Computed values

r2SCAN meta-GGA gives tetragonal SmCr2Si2 (P4/mmm, No. 123) a volume per atom of 17.6 Å³ per atom.
r2SCAN+rVV10 gives monoclinic GaGeF7 (P21/c, No. 14) a volume per atom of 11.2 Å³ per atom.
r2SCAN meta-GGA gives BiPO4 (I41/a) a volume per atom of 11.8 Å³ per atom. Measurements on BiPO4 (P21/m) find a volume of 13.44 Å³/atom (diffraction).
optB86b-vdW predicts that As2TeSeS (Cc) has a volume per atom of 28.8 Å³ per atom.
r2SCAN meta-GGA gives triclinic Mg2TiNbO5N (P-1, No. 2) a volume per atom of 10.8 Å³ per atom.
r2SCAN+U predicts that trigonal Mg8VO9 (P-3m1, No. 164) has a volume per atom of 9.4 Å³ per atom.
r2SCAN+U+rVV10 predicts that orthorhombic NaNi3O6 (Cmcm, No. 63) has a volume per atom of 11.3 Å³ per atom.
r2SCAN meta-GGA predicts that Cs3LiGe4 (Pnma) has a volume per atom of 35.5 Å³ per atom.